First-principles data

In4Al3P3As4 in No. 8, germanium substitutional on aluminum (site 2 of 3), site fraction 1/9
functional: DFT-HSE06
remark: doubtful
calculated widest band gap in the vicinity of the Fermi level: 0.227 eV
net magnetic moment of the simulation cell (spin only): 0.500 μB
maximum atom-resolved spin moment: 0.064 μB

ThFe4P12 in Im-3, neutral Fe-on-P antisite, 34-atom cell
functional: DFT-HSE06
calculated widest band gap in the vicinity of the Fermi level: 0.476 eV
calculated E_LUMO − E_HOMO: 0.476 eV
net magnetic moment of the simulation cell (spin only): 1 μB
maximum atom-resolved spin moment: 2.454 μB

selenium dioxide (SeO2) in No. 26, gallium substitutional on selenium (site 2 of 2), site fraction 1/8
functional: HSE06+D3(BJ)
remark: doubtful
calculated widest band gap in the vicinity of the Fermi level: 3.181 eV

SrV2O5 in P21/m, Na substituting for Sr, 1 in 4
functional: DFT-HSE06
remark: doubtful
calculated widest band gap in the vicinity of the Fermi level: 2.378 eV
net magnetic moment of the simulation cell (spin only): 0.000 μB
maximum atom-resolved spin moment: 0.998 μB

Hf3Zr2S9Se in No. 156, neutral zirconium-site vacancy (site 1 of 2), 45-atom supercell
functional: HSE06+D3(BJ)
calculated widest band gap in the vicinity of the Fermi level: 1.175 eV
calculated E_LUMO − E_HOMO: 1.175 eV

In7GaSe8, 2D sheet
functional: DFT-HSE06
calculated widest band gap in the vicinity of the Fermi level: 2.306 eV
calculated E_LUMO − E_HOMO: 2.306 eV

MnV2ZrO6 in R3, neutral H interstitial, 40-atom cell
functional: DFT-HSE06
remark: doubtful
calculated widest band gap in the vicinity of the Fermi level: 1.040 eV

La5AgS8 in No. 82, neutral sulfur-site vacancy (site 1 of 2), 28-atom supercell
functional: DFT-HSE06
calculated widest band gap in the vicinity of the Fermi level: 1.210 eV
calculated E_LUMO − E_HOMO: 1.210 eV

Sn2OF5 in No. 12, sulfur substitutional on oxygen, site fraction 1/4
functional: r²SCAN+rVV10
calculated widest band gap in the vicinity of the Fermi level: 2.624 eV
calculated E_LUMO − E_HOMO: 2.624 eV

MgPdCuO4 in No. 74, neutral antisite magnesium on the palladium sublattice, 28-atom supercell
functional: HISS
remark: doubtful: the run may have ended in a false, metastable or unconverged electronic or spin state
calculated widest band gap in the vicinity of the Fermi level: 1.481 eV
calculated E_LUMO − E_HOMO: 0.000 eV

Ga2Al3BAs6 in No. 6, indium substitutional on gallium (site 2 of 2), site fraction 1/4
functional: DFT-r2SCAN
calculated widest band gap in the vicinity of the Fermi level: 0.700 eV
calculated E_LUMO − E_HOMO: 0.700 eV

magnesium orthosilicate (Mg2SiO4) in No. 164, beryllium substitutional on silicon, site fraction 1/6
functional: DFT-r2SCAN
calculated widest band gap in the vicinity of the Fermi level: 5.077 eV
calculated E_LUMO − E_HOMO: 0.000 eV
lab value: undoped Mg2SiO4 (forsterite, Pnma): band gap = 8.8 eV (298 K, approximate value)

Hg2Zn4STe5 in P1, In substituting for Zn (site 4 of 4), 1 in 12
functional: DFT-HSE06
calculated widest band gap in the vicinity of the Fermi level: 0.826 eV
calculated E_LUMO − E_HOMO: 0.000 eV

KAcSeTe in No. 160, iodine substitutional on selenium, site fraction 1/7
functional: HSE06+SOC
remark: doubtful: the moment doesn't fit the electron count, so bands are partly filled on this k-mesh
calculated widest band gap in the vicinity of the Fermi level: 2.164 eV
net magnetic moment of the simulation cell (spin only): 0.784 μB
maximum atom-resolved spin moment: 0.036 μB

Al2WO6 in No. 136, tantalum substitutional on tungsten, site fraction 1/4
functional: DFT-HSE06
remark: doubtful: a missing or small moment may come from starting with too little spin, or none
calculated widest band gap in the vicinity of the Fermi level: 2.896 eV
calculated E_LUMO − E_HOMO: 0.000 eV

Cd6S2Se3Te in No. 157
functional: DFT-r2SCAN
calculated widest band gap in the vicinity of the Fermi level: 1.275 eV
calculated E_LUMO − E_HOMO: 1.275 eV

Cd4SSe3 in No. 38, neutral native sulfur interstitial, 32-atom supercell
functional: DFT-HSE06
calculated widest band gap in the vicinity of the Fermi level: 1.599 eV
calculated E_LUMO − E_HOMO: 1.599 eV

Mo3S3Se2Te in No. 1
functional: HISS
calculated widest band gap in the vicinity of the Fermi level: 1.417 eV
calculated E_LUMO − E_HOMO: 1.417 eV

monoclinic indium niobate, bismuth substitutional on niobium, site fraction 1/4
functional: DFT-HSE06
calculated widest band gap in the vicinity of the Fermi level: 3.670 eV
calculated E_LUMO − E_HOMO: 3.670 eV

stannite-type Cu2HgGeS4, silicon substitutional on copper, Si doping level: 10%
functional: DFT-HSE06
remark: doubtful
calculated widest band gap in the vicinity of the Fermi level: 0.583 eV
lab value: undoped Cu2HgGeS4 (high-temperature orthorhombic, Pmn21): band gap = 1.6 eV

SrRu2O6 in No. 162, osmium substitutional on ruthenium, site fraction 1/6
functional: DFT-HSE06
calculated widest band gap in the vicinity of the Fermi level: 1.736 eV
calculated E_LUMO − E_HOMO: 1.736 eV
net magnetic moment of the simulation cell (spin only): 0.000 μB
maximum atom-resolved spin moment: 1.743 μB
lab value: undoped SrRu2O6 (P-31m): band gap = 0.4 eV (single crystal, 10 K, Ru L3 RIXS)

silica (SiO2) in No. 19
functional: DFT (LDA)
calculated widest band gap in the vicinity of the Fermi level: 5.500 eV
calculated E_LUMO − E_HOMO: 5.500 eV
lab value: SiO2 (amorphous, fused silica): band gap = 8.9 eV

Mg6CdZnS8 in No. 123
functional: DD-PBE0
calculated widest band gap in the vicinity of the Fermi level: 1.407 eV
calculated E_LUMO − E_HOMO: 1.407 eV

GeBi4STe6 in No. 164
functional: optPBE-vdW
calculated widest band gap in the vicinity of the Fermi level: 0.464 eV
calculated E_LUMO − E_HOMO: 0.464 eV